Formula  Symmetry  System  Method  Remark  Result  experiment
iron(II) aluminate (FeAl$_{2}$O$_{4}$)  Fd-3m  -  DFT-r2SCAN  -  stiffness matrix element C33 280 GPa  -
bowieite (rhodium sesquisulfide)  -  -  rev-vdW-DF2  -  cell volume per atom 15.8 Å3/atom  volume = 15.54 Å³/atom (diffraction)
Ni2MnGa  Fm-3m  -  DFT-HSE06  -  magnetic moment 1.50 μB/atom  saturation moment per atom = 1.04 μB
cubic double perovskite barium zinc tungstate  -  cell and ions relaxed in r2SCAN+rVV10  DFT-r2SCAN  -  electronic dielectric constant 4.58  -
hexagonal magnesium diboride  -  -  SCAN  the same as without the splitting, since it is a metal in SCAN  NAC-corrected ω$_{max}$ at Γ 702 cm-1  -
D-type erbium sesquisulfide  -  -  BEEF-vdW  -  cell volume per atom 23.6 Å3/atom  volume = 22.95 Å³/atom (diffraction)
tantalum germanide Ta$_{5}$Ge$_{3}$  I4/mcm  -  r2SCAN+rVV10  -  ΔE$_{f}$ -0.44 eV per atom  -
orthorhombic perovskite thulium orthoferrite  -  -  HSE06+D3  -  electronic dielectric constant 4.94  -
LaPt  Cmcm  -  HSEsol  -  cell volume per atom 24.6 Å3/atom  -
SnGeS3  P21/c  -  r2SCAN0  -  cell volume per atom 27.1 Å3/atom  volume = 24.47 Å³/atom (diffraction)
calcite-type cobalt(II) carbonate  -  -  revTPSS  -  cell volume per atom 9.3 Å3/atom  volume = 9.39 Å³/atom (diffraction)
beta-silver(I) molybdate  -  -  PET-MAD, harmonic, on a structure that the potential relaxed and DFT didn't  without LO-TO splitting  highest-frequency Γ mode without LO–TO splitting 848 cm-1  highest zone-centre phonon = 873 cm⁻¹ (powder, micro-Raman)
B2 YIr  Pm-3m  -  DFT-PBE  -  ΔE$_{f}$ -0.79 eV per atom  formation enthalpy = -132 kJ/mol (powder, direct synthesis calorimetry at 1473 K)
karrooite (MgTi2O5)  Cmcm  -  PBE0  -  computed smallest direct gap 5.34 eV  band gap = 3.6 eV (298 K)
Mn$_{5}$Si$_{3}$O$_{12}$  Ia-3d  -  rev-vdW-DF2  -  spin moment per Mn atom 4.25 Bohr magnetons  -
CaCl2-type calcium bromide  Pnnm  -  DFT-r2SCAN  -  a-axis lattice constant 6.578 Å; length of lattice vector b 6.945 Å; lattice parameter c 4.332 Å  a = 6.584, b = 6.871, c = 4.342 Å (diffraction, on the paper's own axes)
hexagonal lanthanum oxysulfide  P-3m1  -  revTPSS  -  ΔE$_{f}$ -3.21 eV per atom  formation enthalpy = -1724 kJ/mol (powder, average of compiled experimental values)
Fe2P  P-62m  -  LAK  in its own antiferromagnetic order  magnetic moment 0.00 μB/atom  saturation moment per atom = 0.9567 μB (hexagonal Fe2P type, magnetisation)
thallium gallium telluride (TlGaTe$_{2}$)  I4/mcm  -  optB88-vdW  -  ΔE$_{f}$ -0.37 eV per atom  -
chalcopyrite copper aluminum sulfide  I-42d  geometry optimized with r2SCAN  an optimally tuned hybrid with spin-orbit coupling  -  computed band-gap energy 3.53 eV  band gap = 3.49 eV (chalcopyrite, direct)
HoIr intermetallic  Pm-3m  -  BEEF-vdW  -  a-axis lattice constant 3.421 Å  a = 3.383 Å (diffraction)
cesium mercury selenide Cs$_{2}$HgSe$_{2}$  Pbam  -  r2SCAN+D3  -  ΔE$_{f}$ -1.05 eV per atom  -
sodium bromate  P213  -  DFT-HSE06  -  electronic dielectric constant 2.48  -
europium difluoride (EuF$_{2}$)  Fm-3m  -  r2SCANh  -  spin moment per Eu atom 6.81 Bohr magnetons  -
WOCl4  I4  -  r2SCANh  -  computed smallest direct gap 3.02 eV  -
sodium lutetium sulfide (NaLuS$_{2}$)  R-3m  -  DFT-HSE06  -  computed smallest direct gap 4.36 eV  -
carbon (C)  Fd-3m  -  DFT-PBEsol  -  computed smallest direct gap 5.57 eV  smallest direct gap = 7.12 eV (diamond, single crystal, 133 K, reflectance)
epsilon-iron monosilicide  -  -  PBEsol, Reuss's bound at 300 K, on the crystal relaxed again in that  -  incompressibility 230 GPa  bulk modulus = 178 GPa (X-ray diffraction in a diamond anvil cell)
orthorhombic gadolinium orthoferrite  -  -  PBE0  -  electronic dielectric constant 5.07  -
β-pyrochlore KOs$_{2}$O$_{6}$  -  -  rev-vdW-DF2  -  a-axis lattice constant 10.140 Å  a = 10.107 Å
NbAu$_{2}$ intermetallic  P6/mmm  -  PBE0  -  a-axis lattice constant 4.661 Å; lattice parameter c 2.722 Å  a = 4.61, c = 2.72 Å (diffraction)
Bi$_{2}$I$_{4}$O$_{13}$  P2$_{1}$2$_{1}$2$_{1}$  geometry optimized with r2SCAN  G₀W₀@r2SCAN  -  computed band-gap energy 5.01 eV  -